At the SevenNet-l3i5 (machine-learned potential) level, VSnO2 in R-3m (remark: without LO-TO splitting) shows an ω_max(Γ) of 496 cm⁻¹.
At the PET-OMat-S (machine-learned potential) level, Mg2Sc2MoWO8 in C2/m (at 5 GPa) (remark: not the ground state; doubtful: it relaxed to a cell whose proportions differ from the given one's by over 8%; without LO-TO splitting) shows an ω_max(Γ) of 618 cm⁻¹.
At the DFT (r2SCAN) level, Sn4S7Se in R3m (at 6 GPa) (remark: without LO-TO splitting) shows an ω_max(Γ) of 341 cm⁻¹.
At the DFT (LDA) level, Zr4S5Se3 in Pm shows a conduction-band effective mass of 0.63 m₀.
At the hybrid DFT (HSE06) level, Mo2In3Sb in Fmm2 shows a formation energy from the elements of 0.1 eV per atom.
According to GW (G0W0 from HSE06), BaPdO3 in P63mc (+1.2% axial strain in the [11-20] direction) has a calculated energy gap of 3.9 eV.
At the DFT-PBEsol level, BaCaIrAgN in Imma shows an electronic density of states near the Fermi level (within about 0.2 eV) of 0.408 states/eV per atom.
At the EAM (force field) level, Fe2Cu3 in I4/mmm shows a Hill shear modulus of 37.92 GPa, an E_VRH of 103.6 GPa, a single-crystal elastic constant C11 of 214.8 GPa, a single-crystal elastic constant C12 of 53.72 GPa, a single-crystal elastic constant C13 of 116.8 GPa and a single-crystal elastic constant C33 of 152.5 GPa.
According to hybrid DFT (HSE06), RbSiH2 in C2 has a conduction-band effective mass of 0.49 m₀.
At the DFT-PBEsol level, ScMn2Si2 in I4/mmm (remark: doubtful: it relaxed to a cell whose proportions differ from the given one's by over 8%) shows a net magnetic moment μ of 0.7 μB per atom.
At the optB86b-vdW level, Ba2CN2BrI in Cm shows an average volume per atom of 28 Å³/atom.
According to DFT (r2SCAN), ZnCdPb2P3As in P1 has a D_calc of 6.042 g/cm3, an average nearest-neighbor distance of 2.480 Å, a unit-cell edge length a of 5.905 Å, a b lattice parameter of 5.929 Å, a cell length c of 7.276 Å and a Pb-site bond length averaged over the 4 nearest neighbours of 2.650 Å.
According to DFT (r2SCAN), β-SrBr2 in Fm-3m has an average volume per atom of 34 Å³/atom. In experiments on SrBr2 (P4/n), the volume is 32.08 Å³/atom (diffraction).
According to DFT (LDA), full-Heusler Co2FeAl (-2.4% axial strain in the [001] direction) has an electronic density of states near the Fermi level (within about 0.2 eV) of 0.544 states/eV per atom, an avg. Fermi velocity vF of 3.519 10⁵ m/s, a spin polarisation in the vicinity of the Fermi level of -19.08 %, a maximum atom-resolved spin moment of 2.533 Bohr magnetons, an energy relative to the unstrained structure of 3.801 meV per atom and a uniaxial stress σ (positive in tension) of -4.479 GPa. When CoFe0.5Al0.5 (Pm-3m) is measured, the ordered moment is 2.68 μB (film, 10 nm, for Fe, 300 K, XMCD sum rules).
At the DFT-PBEsol level, BaCaGeS4 in P21/m shows a formation energy from the elements of -1.5 eV per atom.
According to DFT-PBEsol, RbKTe in P4/nmm has a lowest zone-center optical phonon frequency (negative if imaginary) of 40.48 cm⁻¹, a direction-averaged optical dielectric constant of 3.983 and a zero-frequency electronic refractive index (directional average) of 1.996.